DFT results

When Sc₄Ga₃AlN₈ (P3m1, no. 156) is calculated with PET-OMat-S (machine-learned potential), the bulk elastic modulus is 149 GPa.
When LaB₂C₂ (P4/mbm, no. 127) (under biaxial strain of +1% in the (001) plane) is calculated with PET-OMat-S (machine-learned potential), the strain energy is 3.928 meV atom⁻¹ and the average in-plane stress (tensile positive) is 5.310 GPa.
We ran rev-vdW-DF2 on Pb2SeTe (P-4m2) and found that its V/N is 45.5 Å³ per atom.
When rhombohedral CrBr₃ (uniaxial strain ε = -1% along [11̄00]) is calculated with WC, the maximum local spin moment is 3.085 Bohr magnetons. As measured, unstrained CrBr3 (rhombohedral BiI3 type, R-3) has an ordered moment of 2.83 μB (for Cr, polarized neutron diffraction).